DFT results

We ran DFT-r2SCAN on neutral copper in an interstitial position in NiMoF6 [R-3] (32-atom cell, from the pure elements) and found that its formation energy is 1.84 eV.
We ran DFT-r2SCAN on Sr2FeAuO6 [R-3] (remark: not the ground state) and found that its formation energy is -1.77 eV per atom.
When the neutral carbon vacancy (5-fold site) in Hf6C5 [R-3m] (33-atom cell) is calculated with DFT-r2SCAN, the density of states within about 0.4 eV of the Fermi level is 0.329 states/eV per atom.
We ran DFT-r2SCAN on a substitutional nitrogen impurity at the carbon site (next to 5 Hf and 1 Mo) in Hf3MoC4 [P-1] (1 in 16) and found that its lattice constant a is 3.217 Å, its lattice constant b is 5.575 Å, its lattice constant c is 5.583 Å, its mean distance from the doped site to its 6 nearest neighbours is 2.306 Å and its change in volume per atom is -0.221 %.
When FeCo8Ni3 [P-31m] is calculated with r2SCAN+rVV10 (remark: doubtful: it includes the strain energy of another functional's geometry), the formation energy is -0.02 eV per atom.
When a substitutional sulfur impurity at the oxygen site (site 2 of 4) in SrBi2O4 [C2/m] (6.25% S) is calculated with rVV10, the lattice constant a is 20.81 Å, the lattice constant b is 4.376 Å, the lattice constant c is 6.332 Å, the mean distance from the doped site to its nearest neighbour is 2.506 Å and the change in volume per atom is 7.657 %.
When ScPd [Pm-3m] is calculated with DFT-HSE06, the density of states within about 0.4 eV of the Fermi level is 0.502 states/eV per atom.
When a neutral oxygen interstitial in SrRuIrO6 [P312] (27-atom cell) is calculated with r2SCANh (remark: doubtful), the computed widest gap near the Fermi level is 1.153 eV, the computed gap between filled and empty levels is 1.153 eV, the net spin moment of the cell is 3 μB and the largest spin moment on one atom is 1.929 μB.
We ran DFT-PBEsol on Cu2CdSiS4 [I-42m] and found that its volume is 18.6 Å³ per atom. Experiment gives Cu2CdSiS4 (Pmn21) a volume of 19.24 Å³/atom (diffraction).
We ran TM on Ge substituting for Sn (site 2 of 2) in SnSi3 [P3m1] (1 in 8) (remark: doubtful: it includes the strain energy of another functional's geometry) and found that its substitution energy is -0.39 eV.
We ran DFT-PBEsol on the (100) face of magnesium sulfate (MgSO4) [I-4] (5.2 Å film) and found that its electron affinity is 2.70 eV.
When a (11-20) film of TaMo2C (about 8 Å thick (on the ordered crystal's own axes), with V for the outermost Mo) is calculated with DFT-HSE06, the density of states within about 0.2 eV of the Fermi level is 0.362 states/eV per atom, the spin polarisation near the Fermi level is -2.80 % and the largest spin moment on one atom is 1.360 μB.
When a neutral gold-on-indium antisite (9-fold site) in Ni3AuIn2 [P-6m2] (36-atom cell) is calculated with r2SCAN+rVV10, the density of states within about 0.4 eV of the Fermi level is 0.811 states/eV per atom.
When the (100) surface of MoPt4 [I4/m] (6.2 Å film) is calculated with DFT-r2SCAN, the density of states within about 0.2 eV of the Fermi level is 1.025 states/eV per atom.
When a substitutional strontium impurity at the potassium site (6-fold site) in K2NaBP2 [C2/m] (1 in 12) is calculated with DFT-r2SCAN, the lattice constant a is 12.48 Å, the lattice constant b is 4.958 Å, the lattice constant c is 12.08 Å, the mean distance from the doped site to its 6 nearest neighbours is 3.130 Å and the change in volume per atom is -1.473 %.
We ran DFT-HSE06 on a neutral copper-on-indium antisite in Pd4Cu3In2 [C2/m] (36-atom cell) and found that its density of states within about 0.4 eV of the Fermi level is 0.296 states/eV per atom.
When the (11-20) face of Sc4GaAlN2 [P-6m2] (6.4 Å film) is calculated with r2SCAN+SOC (remark: doubtful: it includes the strain energy of another functional's geometry), the surface energy is 1.53 J/m².
When the (100) face of YAgSe2 [P-421m] (16.6 Å film) is calculated with DFT-PBEsol, the ionization potential is 5.80 eV.
We ran DFT (LDA) on the (110) face of MoCr [Pm-3m] (10.5 Å film) and found that its work function is 4.93 eV.
We ran DFT-HSE06 on the (110) face of TaNbNi [Fmmm] (6.3 Å film) (remark: doubtful: it includes the strain energy of another functional's geometry) and found that its surface energy is 2.80 J/m².
We ran DFT-r2SCAN on Si3Ge2Sn [I-4m2] and found that its formation energy is 0.07 eV per atom.
We ran PET-OMat-S+D3(BJ) (machine-learned potential) on LiNaPb2Br6 [R3] and found that its elastic constant C44 is 9.24 GPa, its highest zone-centre vibration of the computed cell is 211.2 cm⁻¹, its Poisson's ratio (Hill average) is 0.347, its longitudinal speed of sound in a polycrystal is 2.457 km/s, its transverse speed of sound in a polycrystal is 1.188 km/s and its elastic Debye temperature is 127.1 K.
When the (100) surface of Ni4ZnAl [C2/m] (7.6 Å film) is calculated with DFT (LDA), the density of states within about 0.2 eV of the Fermi level is 1.137 states/eV per atom.
We ran r2SCAN+D3(BJ) on a sheet of W2Se3Te [Pm] (2 layers) and found that its density of states within about 0.2 eV of the Fermi level is 0.119 states/eV per atom.